[PBEsol] tetragonal CrNi2Al3 (P4/mmm) (remark: not the ground state): average volume per atom = 12.2 Å^3/atom
[HSE12s+SOC] tetragonal Ti3Pd5 (P4/mmm), at 5 GPa: average volume per atom = 14.8 Å^3/atom
[PET-OMAD-S (machine-learned potential)] Ca5PdAg4 (P4/mmm), +0.5% uniaxial strain along [100]: average volume per atom = 23.5 Å^3/atom
[r2SCAN] rock-salt germanium monosulfide (Fm-3m): average volume per atom = 19.5 Å^3/atom; vs expt.: GeS (Pnma): volume = 20.54 Å³/atom (diffraction)
[PET-OMat-S (machine-learned potential)] rhombohedral Hf3Mn4Al (R-3m): average volume per atom = 15.1 Å^3/atom
[SevenNet-0+D3(BJ) (machine-learned potential)] monoclinic hafnium germanate (C2/m): average volume per atom = 12.9 Å^3/atom; vs expt.: HfGeO4 (I41/a): volume = 10.34 Å³/atom (diffraction)
[r2SCAN] rhombohedral ZrSi6CGe6 (R3m): average volume per atom = 20.2 Å^3/atom
[rev-vdW-DF2] rhombohedral Li2PdBr6 (R-3): average volume per atom = 24.6 Å^3/atom
[PBEsol] orthorhombic AgAuSn8 (C222): average volume per atom = 24.9 Å^3/atom
[PBEsol] monoclinic Ba2BiSbO2Te3 (Cm): average volume per atom = 28.8 Å^3/atom
[SevenNet-l3i5 (machine-learned potential)] ThOF2 (Pmmn): average volume per atom = 12.8 Å^3/atom
[PBEsol] rhombohedral Ba2TlNbO6 (R-3): average volume per atom = 14.8 Å^3/atom